formula  space group  system  method  remark  result  experiment
PdPtSi  I-4m2  (100) face, 10.1 Å thick film  LDA  -  electron work function 5.35 eV  -
ZnMg₅O₆  Cmmm  Bi substituting for Mg (site 2 of 3), on 1 of 10 sublattice sites  LDA  -  computed largest energy gap near the Fermi level 1.901 eV; computed energy gap between occupied and unoccupied states 0.000 eV  -
InAg  C2/m  (100) face, 7.3 Å thick film  GGA-PBE  -  average nearest-neighbor distance 2.960 Å; separation of the film's two opposite outermost atomic planes 5.339 Å; shortest nearest-neighbor distance 2.893 Å  -
BN (boron nitride)  P-6m2  two-dimensional crystal, layer number N = 1  LDA  -  formation energy from the elements -1.66 eV atom⁻¹  -
NiPdGeSi  Pmm2  (110) face, 9.3 Å thick film  r²SCAN  doubtful: it includes the strain energy of another functional's geometry  specific surface energy 0.75 J/m^2  -
NiCoSi₂  Pmm2  (110) face, 4.3 Å thick film  r²SCAN  doubtful: it includes the strain energy of another functional's geometry  specific surface energy 1.39 J/m^2  -
ordered Sn₀.₅Ge₀.₅S₀.₅Te₀.₅  R3m  -  GGA-PBEsol  -  formation energy from the elements -0.27 eV atom⁻¹  -
BaSrMg2  -  (010) film, about 8 Å thick (on the ordered crystal's own axes), with Rb for the outermost Ba  GGA-PBE  -  N(E) within ~0.2 eV of EF 0.904 states/eV per atom  -
ordered In₀.₅Al₀.₅N  R-3m  (10-10) face, 4.5 Å thick film  GGA-PBE  -  specific surface energy 1.74 J/m^2  -
MgSr₂H₆  -  (10-10)-oriented film, ca. 9 Å thick, in the ordered crystal's own setting, outermost H sites occupied by Br  GGA-PBEsol  -  thickness between the outermost atoms 9.898 Å; distance from a substituted site to the nearest host atom in the film 2.810 Å  -
rutile (titanium dioxide)  -  (100) face, 13.9 Å thick film  SevenNet-l3i5 (machine-learned potential)  -  specific surface energy 0.63 J/m^2  TiO2 (rutile, P42/mnm): mean surface energy 2.2 J/m² (anhydrous surface)
anatase-type zirconia  I4₁/amd  (001) face, 5.3 Å thick film  GGA-PBE  doubtful: it includes the strain energy of another functional's geometry  specific surface energy 1.08 J/m^2  ZrO2 (amorphous): mean surface energy 0.7 J/m² (surface enthalpy, derived from experimental data)
ilmenite-type sodium niobate  -  -  PET-OMat-S (machine-learned potential)  -  elastic stiffness coefficient c44 24.79 GPa; Poisson's ratio from the Hill-averaged bulk and shear moduli 0.289; polycrystalline P-wave velocity 5.537 km s⁻¹; polycrystalline shear wave velocity 3.016 km s⁻¹; θD from elastic constants 420.4 K  -
ordered Ga₀.₅Al₀.₅P  R3m  (11-20) face, 3.9 Å thick film  GGA-PBE  doubtful: it includes the strain energy of another functional's geometry  specific surface energy 0.69 J/m^2  -
InSc₂YN₄  I-4m2  -  GGA-PBEsol  doubtful  static k value 72.2  -
CuZrHf  I4mm  (100) face, 7.9 Å thick film  GGA-PBE  -  electron work function 3.11 eV  -
LiCuIn2F8  C2/m  -  GGA-PBEsol  -  volume per atom 13.0 Å3/atom  -
Ag (silver)  R-3m  (10-11) face, 4.9 Å thick film  PET-MAD-S 1.6 (machine-learned potential)  doubtful  specific surface energy 0.91 J/m^2  Ag (Fm-3m): mean surface energy 1.14 J/m²
Sn₄Ge₂Se₃Te₃  Pm  -  r²SCAN  -  unit cell dimension a 7.370 Å; unit-cell parameter b 4.256 Å; c lattice constant 11.10 Å  -
ordered BaSi₁.₅Ge₀.₅  Imm2  (010) face, 7.1 Å thick film  GGA-PBEsol  -  N(E) within ~0.2 eV of EF 0.452 states/eV per atom  -
M'-YTaO4  P2/c  neutral Ta vacancy, 24-atom cell  GGA-PBEsol  -  computed largest energy gap near the Fermi level 2.818 eV; computed energy gap between occupied and unoccupied states 0.000 eV  YTaO4 (P2/c): optical gap 5.1 eV (at an unstated temperature, from absorption and luminescence, on a powder)
In (indium)  Im-3m  (111) face, 6.4 Å thick film  GGA-PBEsol  -  specific surface energy 0.46 J/m^2  In (I4/mmm): mean surface energy 0.63 J/m² (generally measured just below melting point)
NiW  P4/mmm  (101) face, 10.8 Å thick film  PW91  -  electron work function 4.68 eV  -
CuTi  P4/mmm  (110) face, 7.4 Å thick film  LDA  -  N(E) within ~0.2 eV of EF 1.521 states/eV per atom  -